First-principles data

- (001) MoSi6W2 surface (C222), 13.2 Å slab: PBE surface formation energy 1.99 J/m2
- PdSi2Ti (P21/m): AM05 (remark: doubtful: it includes the strain energy of another functional's geometry) formation energy -0.58 eV atom⁻¹
- KNa3O6Te2 (P-3): LDA (remark: doubtful: it includes the strain energy of another functional's geometry) alloy formation enthalpy from the P-3 parent compounds K2TeO3 and Na2TeO3 17.91 meV atom⁻¹
- HfN4TiZr2 (Cmmm), C_N center (next to 2 Hf, 2 Ti and 2 Zr), C doping level: 12.5%: r2SCAN N(E) within ~0.4 eV of E_F 0.348 states/eV per atom
- Al4S3Se (P3m1), Vac_Al (q = 0) center (site 3 of 4), 32 atoms per supercell: PBE+D3(BJ) (remark: doubtful) net spin magnetic moment per cell 0.119 μB, maximum local spin moment 0.006 μB
- AsIn (P3m1), In_i (q = 0) center, 36-atom supercell, As-rich conditions: PET-OMat-S (machine-learned potential) formation enthalpy 1.88 eV
- Al2C4Ta3Zr3 (P-3m1): PBE N(E) within ~0.4 eV of E_F 0.312 states/eV per atom
- (11-20) δ-NW surface (P-6m2), 4.3 Å slab: PET-OMAD-S (machine-learned potential) surface formation energy 2.23 J/m2
- (100) GeNi2Si surface (Pmn21), 6.8 Å slab: PBE work function φ 4.60 eV
- 4H-CdI2, two-dimensional crystal, N = 3 layers: HSE06@PBE calculated lowest direct bandgap 3.328 eV [observed: CdI2 (P63mc): smallest direct gap 3.8 eV (at an unstated temperature, by optical reflectivity, on a single crystal)]
- AsRb3 (P63/mmc), Si_As center, 1/6 substitution: PBE substitution energy 2.47 eV
- (11-20) InLiTe2 surface (P3m1), 6.8 Å slab: PBEsol mean nearest-neighbour distance 2.695 Å, distance between the top and bottom atomic planes of the slab 5.171 Å, separation of the closest pair of atoms 2.625 Å
- (0001) t-Te surface, 15.9 Å slab: LDA surface formation energy 0.56 J/m2
- NbPb2 (P6222): r2SCAN+rVV10 N(E) within ~0.4 eV of E_F 0.543 states/eV per atom
- As2Na2Pd (Cmcm): HSE06@PBE (remark: doubtful: the step to a band edge, which was taken from another method's bands, may not hold here) calculated lowest direct bandgap 1.155 eV
- NaSbZn, (100) slab, approximately 11 Å thick, with Li on the outermost Na sites: r2SCAN electron affinity (EA) 3.93 eV